Simulation summary

With PBEsol, we obtain for Nb2Ta (C2/m) (remark: doubtful: it relaxed to a cell whose proportions differ from the given one's by over 8%) an elastic Debye temperature of 255.9 K.
With MACE-MPA-0 (machine-learned potential), we obtain for ordered ZnAl0.5Ga1.5O4 (R-3m) a transverse speed of sound in a polycrystal of 3.722 km/s and an elastic Debye temperature of 564.4 K.
Calculations on RbH2I (Pmmn) with SevenNet-0+D3(BJ) (machine-learned potential) (remark: doubtful: it relaxed to a cell whose proportions differ from the given one's by over 8%) yield a volume of 26.0 Å³ per atom.
With r2SCAN, we obtain for ordered Si0.5Sn0.5 (R-3m) a theoretical smallest direct gap of 0.640 eV.
With PET-OMat-S (machine-learned potential), we obtain for Cd2MgS2Te (P3m1) a formation energy of -0.76 eV per atom.
Calculations on NbCrN (P4/nmm) with PBEsol yield a volume of 10.9 Å³ per atom. Experiment gives it a volume of 11.36 Å³/atom (diffraction).
With r2SCAN+rVV10, we obtain for Na2MgGeSe4 (I-4) (at 1 GPa) (remark: doubtful: it relaxed to a cell whose proportions differ from the given one's by over 8%) a volume of 25.4 Å³ per atom.
Calculations on Nb5Ga (P2/m) (+0.75% uniaxial strain parallel to [100]) with r2SCAN+D3(BJ) yield a volume of 17.2 Å³ per atom.
With PBEsol, we obtain for NbMo (Imma) a volume of 16.3 Å³ per atom.
Calculations on TiNiSi (P4/nmm) with PBEsol yield a theoretical band gap of 0.00 eV.
Calculations on HfTaSi2CGe3 (Cm) with HSE06 yield a density of states within about 0.2 eV of the Fermi level of 0.305 states/eV per atom.
With PBEsol, we obtain for La3CoSn (Pm-3m) a bulk modulus of 55 GPa.
With rSCAN, we obtain for BaIr2O6 (P-31m) (remark: doubtful: it includes the strain energy of another functional's geometry) a formation energy of -1.42 eV per atom.
With PBEsol, we obtain for Pd2AgS3 (P-3m1) a formation energy of -0.30 eV per atom.
Calculations on K2ClBr (R-3m) with r2SCAN yield a lowest optical phonon at the zone centre (negative if imaginary) of 89.64 cm⁻¹.
With r2SCAN, we obtain for Ta2W2Mo (C2/m) (remark: without LO-TO splitting) a highest zone-center phonon frequency of 229 cm⁻¹.